Calculated properties

PtPBr in P3m1, P-site Ge, 1 out of 9; r2SCAN+D3(BJ); D(E) averaged from about 0.4 eV below to about 0.4 eV above EF: 0.168 states/eV per atom
SrZn2Sb2 in P-3m1, neutral Sb vacancy, 30-atom cell, from the pure elements; DFT (PBEsol); formation enthalpy: 2.24 eV
Ba2Sn in Pnma; PET-OMAD-S+D3(BJ) (machine-learned potential) (remark: doubtful: it relaxed to a cell whose proportions differ from the given one's by over 8%); volume: 38.2 A^3/atom
Sr2ZrTiO6 in I4/m, Zr-site Nb, 1 out of 4; optB88-vdW (remark: doubtful: it includes the strain energy of another functional's geometry); substitution energy: 2.18 eV
1T-TiSe2, biaxially strained by -3.6% in the (0001) plane; optB88-vdW; D(E) averaged from about 0.4 eV below to about 0.4 eV above EF: 0.349 states/eV per atom
AgAl in P-6m2; MS2; D(E) averaged from about 0.2 eV below to about 0.2 eV above EF: 0.232 states/eV per atom; mean Fermi velocity ⟨vF⟩: 10.14 10⁵ m/s
Mn3Sn(0001) in P63/mmc, 8.5 Å thick; vdW-DF-C09; net spin moment: 1.58 μ_B/atom
InGaAsSb in Pmm2, neutral As-on-Sb antisite, 32-atom cell, chemical potentials of the pure elements; DFT-LDA (remark: doubtful: it includes the strain energy of another functional's geometry); formation enthalpy: -0.20 eV
scheelite-type HfGeO4(001), 10.4 Å thick; DFT (PBEsol); E_vac − E_VBM: 7.59 eV
HgMgSe2 in P63mc, Se-site Te (next to 1 Hg and 3 Mg), 1 out of 16; HSE06@PBE; computed maximum gap around the Fermi energy: 1.025 eV; computed electronic gap between occupied and empty levels: 1.025 eV
InGaS2, two-dimensional structure; DFT-LDA (remark: doubtful); E_vac − E_VBM: 6.74 eV
TaN in P-3m1, N-site O, biaxial ε∥ = -1.5% on (0001), doping level 1/18; r2SCAN meta-GGA; D(E) averaged from about 0.4 eV below to about 0.4 eV above EF: 0.235 states/eV per atom
Sn2Si3C5 in P3m1; DFT (PBE); me*: 0.37 m0
monoclinic ZrO2(010) in P21/c, 7.9 Å thick; HSE06@PBE; computed Eg: 3.58 eV; vs expt.: bulk ZrO2 (P21/c): band gap = 5.5 eV
BaPbSn2O6 in Amm2, O-site F (6-fold site), x_F = 8.33%; r2SCAN meta-GGA; lattice parameter along the a axis: 8.472 Å; unit-cell parameter b: 5.864 Å; lattice parameter c: 5.898 Å; average of the 2 shortest interatomic distances from the doping site: 2.280 Å; volume change per atom: 5.244 %
TlGaSeTe in Fmmm; PET-OMAD-S (machine-learned potential); E_form: -0.42 eV/atom